When La₂YScO₆ in Amm2 is calculated with revPBE, the mean atomic volume is 15.6 A^3/atom. When Au in Fm-3m is calculated with r²SCAN, the N(E) within ~0.2 eV of EF is 0.272 states/eV per atom, the avg. Fermi velocity vF is 14.20 10⁵ m/s, the VRH shear modulus G is 20.03 GPa, the modulus of elasticity (Hill average) is 57.61 GPa, the c11 is 169.6 GPa and the c12 is 146.4 GPa. In experiments on Au (Fm-3m), the shear modulus is 28.5 GPa (fcc), the Young's modulus is 80 GPa, the C11 is 186 GPa (fcc) and the C12 is 161 GPa. We ran GFN1-xTB (tight binding) on CSi₇ in P3m1 and found that its N(E) within ~0.2 eV of EF is 0.045 states/eV per atom. We ran rev-vdW-DF2 on merenskyite (PdTe₂) and found that its mean atomic volume is 24.7 A^3/atom. As measured, PdTe2 (P-3m1) has a volume of 23.90 Å³/atom (113 K, diffraction). We ran PET-OMat-S+D3(BJ) (machine-learned potential) on ordered GaSe₀.₇₅S₀.₂₅ in P3m1 and found that its mean atomic volume is 23.8 A^3/atom. We ran PBEsol on SrTiO3 in Pnma (on the lattice of SrHfO3) and found that its average nearest-neighbor distance ⟨dNN⟩ is 2.191 Å and its mean distance d_avg of the 6 nearest atoms from the Ti site is 2.032 Å. We ran PBE on AlIn3O6 in R3 (-1.6% biaxial strain in the (0001) plane) and found that its mean atomic volume is 11.7 A^3/atom. We ran PBE on TaZn₂ in Fd-3m and found that its unit-cell edge length a is 7.098 Å, its mass per unit volume is 11.58 g/cm^3, its average nearest-neighbor distance ⟨dNN⟩ is 2.654 Å, its shortest Zn–X distance (X in the first shell) is 2.510 Å and its largest Zn–ligand distance in the first coordination shell is 2.510 Å. We ran PBE on In2SbAs in P3m1 and found that its mean atomic volume is 32.7 A^3/atom. We ran HSE06 on HfVO4 in Pc and found that its magnetic moment is 0.17 Bohr magnetons per atom. We ran PBEsol on a 2D sheet of InS (+2.4% uniaxial strain along a shortest lattice vector) and found that its valence band maximum below the vacuum level is 6.34 eV. When Hf5CN4 in R-3m (+1.5% biaxial strain in the (0001) plane) is calculated with r²SCAN, the N(E) within ~0.2 eV of EF is 0.264 states/eV per atom. We ran MACE-MPA-0+D3(BJ) (machine-learned potential) on HfGeO₄ in P-42₁m and found that its VRH shear modulus G is 101.6 GPa, its modulus of elasticity (Hill average) is 260.4 GPa, its c11 is 250.7 GPa, its c12 is 170.3 GPa, its c13 is 137.4 GPa and its c33 is 419.9 GPa. When ScB₅N₆ in P-6m2 is calculated with rVV10, the N(E) within ~0.4 eV of EF is 0.091 states/eV per atom. We ran GFN1-xTB (tight binding) on GaN in P6₃/mmc (started as P63/mmc) and found that its E − EWZ is 201.6 meV per atom. When Mn₂Ni₃Zn in P4/mmm is calculated with vdW-DF2, the N(E) within ~0.4 eV of EF is 0.637 states/eV per atom, the electron spin polarization in an energy window around EF is -31.93 % and the highest spin magnetic moment among all atomic sites is 3.435 μ_B.